Simulation summary

Q: What does PET-OMat-S (machine-learned potential) give for tetragonal ordered KInI₀.₅Cl₀.₅Br [P4mm] (remark: without LO-TO splitting)?
A: The highest optical phonon frequency at Γ is 137 cm^-1.

Q: What does GFN1-xTB (tight binding) give for rhombohedral ordered Sn₀.₂Si₀.₈C [R3m] (remark: without LO-TO splitting)?
A: The highest optical phonon frequency at Γ is 876 cm^-1.

Task: estimate the MACE-MPA-0 (machine-learned potential) result for B2 IrAl (-3% uniaxial strain along [111], other dimensions held) (remark: without LO-TO splitting).
Answer: highest optical phonon frequency at Γ 324 cm^-1

Q: What does EAM (force field) give for hexagonal AgCuAl₂ [P6̄m2] (-1.5% biaxial strain in the (0001) plane) (remark: doubtful: it relaxed to a cell whose proportions differ from the given one's by over 8%; without LO-TO splitting)?
A: The highest optical phonon frequency at Γ is 270 cm^-1.

Task: estimate the MACE-MPA-0 (machine-learned potential) result for cubic InMnF₄ [P4̄3m] (remark: not the ground state; without LO-TO splitting).
Answer: highest optical phonon frequency at Γ 491 cm^-1

Task: estimate the PET-MAD-S 1.6 (machine-learned potential) result for MgH2 [P42/mnm] (at 16 GPa) (remark: without LO-TO splitting).
Answer: highest optical phonon frequency at Γ 1908 cm^-1

Q: What does MACE-MPA-0 (machine-learned potential) give for CrFe4 [C2/m] (remark: without LO-TO splitting)?
A: The highest optical phonon frequency at Γ is 262 cm^-1.

Q: What does LDA give for VC [Fm-3m] (on the lattice of NbC) (remark: without LO-TO splitting)?
A: The highest optical phonon frequency at Γ is 316 cm^-1.

When unstrained CuCl (F-43m) is measured, the highest zone-centre phonon is 173 cm⁻¹ (single crystal, 80 K, Raman).
Q: What does PBEsol give for zinc-blende CuCl [F4̄3m] (+2% uniaxial strain along [001]) (remark: without LO-TO splitting)?
A: The highest optical phonon frequency at Γ is 174 cm^-1.

Q: What does PET-MAD-S 1.6 (machine-learned potential) give for Nb₂CSn MAX phase (remark: without LO-TO splitting)?
A: The highest optical phonon frequency at Γ is 551 cm^-1.

Task: estimate the PET-MAD-S 1.6 (machine-learned potential) result for tetragonal GeSb₂Se₂Te₂ [I4̄m2] (remark: without LO-TO splitting).
Answer: highest optical phonon frequency at Γ 135 cm^-1

Q: What does SevenNet-l3i5 (machine-learned potential) give for tetragonal Al₂BiAs [P4̄m2] (remark: without LO-TO splitting)?
A: The highest optical phonon frequency at Γ is 303 cm^-1.